Simulation summary

According to MN12-SX, Tl2HgSiSe4 (space group I-42m, #121) (+3% biaxial strain in the (100) plane, other dimensions held) has a calculated smallest direct gap of 1.958 eV. At the revM06 level, Li2TiO3 (lithium metatitanate) (space group Imm2, #44) shows a calculated smallest direct gap of 6.304 eV. At the RS-DDH level, RuAsTe (space group P21/c, #14) shows a calculated smallest direct gap of 1.628 eV. According to DFT-r2SCAN, Zn2HfSiO6 (space group R3) has a calculated smallest direct gap of 4.180 eV. According to DFT-PBEsol, CaSeO4 (calcium selenate) (space group I41/amd, #141) has a calculated smallest direct gap of 3.612 eV. At the GW (G₀W₀@HSE06) level, monoclinic zirconia (-1.2% uniaxial strain along [010]) shows a calculated smallest direct gap of 5.775 eV. In the lab, unstrained ZrO2 (monoclinic, P21/c) shows a smallest direct gap of 5.3 eV (electron energy loss spectroscopy). At the DFT-PBEsol level, Ag2ScBO4 (space group I-4, #82) (+2.4% shear strain between [100] and [001]) shows a calculated smallest direct gap of 1.327 eV. At the r²SCAN+D3(BJ) level, Cs3Br2Cl (space group Cmcm, #63) shows a calculated smallest direct gap of 4.923 eV. At the DFT-HSE06 level, MgCN2 (space group R-3m) shows a calculated smallest direct gap of 2.167 eV. According to DFT-HSE06, B3N2P (space group I-4m2, #119) (at 3 GPa) has a calculated smallest direct gap of 2.698 eV. According to DFT-HSE06, Cd6SeS3Te2 (space group C2, #5) (+1.2% shear strain between [100] and [010]) has a calculated smallest direct gap of 1.391 eV, an energy relative to the unstrained cell of 0.296 meV/atom and a shear stress of 0.273 GPa. At the TASK level, LiYF4 (YLF) (space group P4/mmm, #123) shows a calculated smallest direct gap of 9.295 eV. Experimentally, LiYF4 (scheelite, I41/a) has a band gap of 10.0 eV. According to DD-RSH-CAM, In2SSe2 (space group Imm2) has a calculated smallest direct gap of 2.026 eV. According to mTASK, Bi2TlO4F (space group C2/m) has a calculated smallest direct gap of 2.465 eV. According to MN15-L, Sn2PtSe6 (space group P-31m, #162) (+0.75% biaxial strain in the (0001) plane) has a calculated smallest direct gap of 1.349 eV. At the WC level, LiTiPdGa (space group F-43m, #216) shows a calculated smallest direct gap of 1.253 eV. At the DFT-HSE06 level, Li3SbSe4 (space group I-42m) shows a calculated smallest direct gap of 2.547 eV. At the DFT-HSE06 level, Fr5CuO2Te (space group P4/mmm, #123) (-2% biaxial strain in the (110) plane) shows a calculated smallest direct gap of 1.530 eV. According to DFT-HSE06, ordered Ba0.5Sr1.5MgAs2 (space group Cm, #8) (-0.75% uniaxial strain along [001]) has a calculated smallest direct gap of 1.715 eV. At the DFT-r2SCAN level, Sn6SiO8 (space group F-43m, #216) shows a calculated smallest direct gap of 2.070 eV. According to r²SCAN+rVV10, BN (space group P-6m2) (at 4.5 GPa) has a calculated smallest direct gap of 4.962 eV. Experimentally, BN (hexagonal (layered), P63/mmc) has a smallest direct gap of 6.42 eV (film, 300 K, photocurrent excitation spectroscopy). At the PBEsol+D3(BJ) level, NaLaTe2 (space group R-3m, #166) shows a calculated smallest direct gap of 1.911 eV. At the r²SCAN+rVV10 level, ZnP2Te (space group R3m, #160) shows a calculated smallest direct gap of 0.492 eV. According to PBE0, 1T-hafnium diselenide (-0.8% uniaxial strain along [11-20]) has a calculated smallest direct gap of 2.902 eV. As measured, unstrained HfSe2 (1T, P-3m1) has a smallest direct gap of 2.02 eV (reflectivity). At the DFT (LDA) level, B6P (space group R-3m) shows a calculated smallest direct gap of 2.469 eV. At the optB88-vdW level, ilmenite-type zinc metasilicate (-1.5% uniaxial strain along [1-100]) shows a calculated smallest direct gap of 4.209 eV. At the DFT (LDA) level, GaAlPAs (space group R3m) (-3% uniaxial strain along [0001], other dimensions held) shows a calculated smallest direct gap of 1.033 eV. According to rev-vdW-DF2, InSbSe3 (space group Cmc21, #36) has a calculated smallest direct gap of 0.957 eV. In the lab, InSbSe3 (Pnma) shows a band gap of 0.92 eV (optical measurement). According to DFT-HSE06, Lu2BiSbO8 (space group C2) has a calculated smallest direct gap of 2.650 eV. According to DFT (LDA), Cd2Zn3SSe4 (space group R3m) (-4.5% biaxial strain in the (11-20) plane, other dimensions held) has a calculated smallest direct gap of 0.724 eV. According to DFT-r2SCAN, LiO (lithium peroxide) (space group P42/mnm, #136) has a calculated smallest direct gap of 4.137 eV. Experimentally, LiO (P63/mmc) has an optical gap of 3.0 eV (powder, 295 K, UV/Vis diffuse reflectance). According to BEEF-vdW, ordered Mg0.25Zn0.75S0.5Se0.5 (space group R3m, #160) (-1% uniaxial strain along [0001]) has a calculated smallest direct gap of 1.481 eV.